{"compound": "ZrTiO4", "system": "(001) film, about 8 Å thick ({001} on the underlying tetragonal axes), with S for the outermost O", "method": "GGA-PBE", "theoretical min. direct gap [eV]": 1.458}
{"compound": "GeS", "space_group": "R3m, No. 160", "system": "(11-20) slab, 5.6 Å thick film", "experimental value": "bulk GeS (Pnma): smallest direct gap 1.6 eV (single crystal, room-temperature absorption)", "method": "GGA-PBE", "theoretical min. direct gap [eV]": 1.322}
{"compound": "In3AlP4", "space_group": "Cm, No. 8", "experimental value": "In3AlP4 (alloy, P63mc): band gap 2.05 eV (nanostructure, 300 K, cathodoluminescence)", "method": "HSE06@PBE", "theoretical min. direct gap [eV]": 1.653}
{"compound": "GaAlSb2", "space_group": "P3m1", "system": "(11-20) surface, 11.0 Å film", "method": "r²SCAN+rVV10", "theoretical min. direct gap [eV]": 1.276}
{"compound": "α-quartz GeO2", "system": "(0001) slab, 15.2 Å thick film", "experimental value": "bulk GeO2 (hexagonal, quartz type, P3121): band gap 6.6 eV", "method": "HSE06@PBE", "theoretical min. direct gap [eV]": 5.430}
{"compound": "RbInTe2", "system": "film, in (101) orientation,, approx. thickness 8 Å, Cs instead of the outermost Rb", "method": "HSEsol", "theoretical min. direct gap [eV]": 2.253}
{"compound": "chalcopyrite AgGaS2", "space_group": "I-42d", "experimental value": "band gap 2.64 eV (300 K, direct, absorption)", "method": "PBE+D3", "theoretical min. direct gap [eV]": 1.081}
{"compound": "HfZrO4", "space_group": "Pc", "system": "(010) surface, 10.1 Å film", "method": "DFT-LDA", "theoretical min. direct gap [eV]": 3.401}